## Na1 O6 Pb1 V1 Zr1 [R3m, #160]
HSE06 results
calculated band gap: 2.91 eV

## Zr10Sn3Te3 (zirconium tin telluride) [P-62m, #189], spin-paired calculation
r2SCAN+rVV10 results
calculated band gap: 0.00 eV

## TlCuO (thallium copper oxide) [P21/m, #11]
r2SCAN+U results
calculated band gap: 0.32 eV

## Cd1 In1 Sb1 Te2 Zn1 [Cc, #9]
HSE06 results
calculated band gap: 1.31 eV

## As2 Ga1 Ge1 Li1 Si4 [P3m1, #156]
HSE06 results
calculated band gap: 0.22 eV

## Ag2In2Mo9Se11 (silver indium molybdenum selenide) [C2/c, #15]
HSE06 results
calculated band gap: 1.36 eV

## NbPtGa [F-43m]
HSE06 results
calculated band gap: 1.07 eV

## 3R-AgInO2
HSE06 results
calculated band gap: 1.62 eV
expt.: band gap 2.0 eV

## Ge1 N2 Zn1 [Pmc21, #26]
r2SCAN results
calculated band gap: 1.76 eV
expt.: Ge1 N2 Zn1 (Pna21): band gap 3.4 eV (photoluminescence)

## As2 Bi2 Cs5 In2 Rb1 [Cm, #8]
HSE06 results
calculated band gap: 0.92 eV

## MgTe (magnesium telluride) [F-43m, #216]
HSE06+D3 results
calculated band gap: 3.49 eV
expt.: band gap 3.67 eV (2 K)

## C1 La4 N2 O1 [I4/mmm, #139]
PBEsol results
calculated band gap: 0.00 eV